First-principles data

## VPtSe2Te2 (space group P2/m)
PBE+D3(BJ) results
formation energy: -0.34 eV per atom

## Ba2Mn2As2O (space group P63/mmc)
PBE results
remark: not the ground state
net magnetization: 1.37 Bohr magnetons per atom

## HfVO4 (space group Pmc2_1)
LDA results
formation energy: -3.14 eV per atom

## LaNbO4 (space group I41/a), at 9 GPa
PBE results
remark: without LO-TO splitting
highest phonon wavenumber at q = 0 (without LO–TO splitting): 799 cm^-1
observed: LaNbO4 (monoclinic fergusonite, C2/c) at ambient pressure: highest zone-centre phonon = 803.4 cm⁻¹ (powder, 300 K, Raman spectroscopy)

## InAlSb2 (space group P-4m2), at 2 GPa
PBEsol results
theoretical bandgap: 0.80 eV

## AgInSe2 (space group R-3m)
PBE results
mean density of states in a window of roughly ±0.2 eV centred on E_F: 0.311 states/eV per atom
average Fermi velocity: 4.557 10⁵ m/s

## HfZr2CN2 (space group Immm)
revPBE results
mean density of states in a window of roughly ±0.2 eV centred on E_F: 0.274 states/eV per atom

## TaWS4, atomically thin sheet, uniaxial strain of -0.75% in the sheet plane, transverse to the shortest primitive vector
PBEsol results
vacuum work function: 5.86 eV

## anatase hafnium dioxide (space group I4_1/amd), biaxially strained by +1% in the (001) plane, cell otherwise fixed
vdW-DF results
remark: without LO-TO splitting
highest phonon wavenumber at q = 0 (without LO–TO splitting): 601 cm^-1
observed: unstrained HfO2 (P21/c): highest zone-centre phonon = 773 cm⁻¹ (Raman scattering)

## Be3HgO4 (space group I-42m)
revPBE results
remark: doubtful
orientationally averaged effective hole mass (harmonic average): 1.962 m_0

## Ba3V2AlO9 (space group Cm)
PBE+U results
formation energy: -2.98 eV per atom

## AlPO4 (space group P21), +1.5% biaxial strain in the (010) plane
PBE results
cell length a: 5.163 angstrom
b-axis length: 8.485 angstrom
lattice parameter c: 5.239 angstrom
ρ: 2.027 g/cm3
avg. NN distance r_NN: 1.573 angstrom
distance from aluminum to the closest atom in its first coordination shell: 1.744 angstrom
observed: unstrained AlPO4 (phase not stated): density = 2.59 g/cm³ (288 to 298 K)

## 2H-Si0.5Ge0.5
rVV10 results
theoretical min. direct gap: 0.394 eV

## ordered Ga0.5Al0.5As0.5Sb0.5 (space group P3m1), under 1 GPa pressure
PBEsol results
lowest ω_opt(Γ) (< 0 if imaginary): 44.53 cm^-1

## rutile GeO2 (space group P42/mnm), +1.5% biaxial strain in the (001) plane, other dimensions held
PBE results
remark: doubtful
total (electronic + ionic) dielectric constant: 17.6
observed: unstrained GeO2 (P42/mnm): static permittivity = 14.5 (single crystal, in the basal plane, infrared reflectance)

## Ru3Co4Ni (space group Amm2)
PBEsol results
net magnetization: 0.69 Bohr magnetons per atom

## PtMg2 (space group Fm-3m)
revPBE results
bulk modulus K: 65 GPa

## B4N3P (space group P-6m2)
PET-OMat-S+D3(BJ) (machine-learned potential) results
lowest ω_opt(Γ) (< 0 if imaginary): -474.9 cm^-1

## Ga2AlAs3 (space group Imm2), uniaxial [010] strain of +3%
revPBE results
volume: 25.1 Å^3/atom

## Cd5S4Te (space group R3m), -1.5% uniaxial strain along [0001]
PBEsol results
average strain perpendicular to the loading direction: 0.470 %

## Y2Al2GeSi (space group C2/m)
r2SCAN results
mean density of states in a window of roughly ±0.4 eV centred on E_F: 0.282 states/eV per atom

## LiSc (space group P4mm)
r2SCAN+D3(BJ) results
mean density of states in a window of roughly ±0.2 eV centred on E_F: 1.113 states/eV per atom
E − E(P4/nmm order, 17% unlike pairs): 48.90 meV/atom

## Hf2ZrC3 (space group Cmcm), -0.8% biaxial strain in the (001) plane
PBE results
volume: 12.6 Å^3/atom

## InAlO3 (space group Cm), uniaxial [001] strain of -1.5%
PBE results
remark: doubtful
orientationally averaged effective hole mass (harmonic average): 4.309 m_0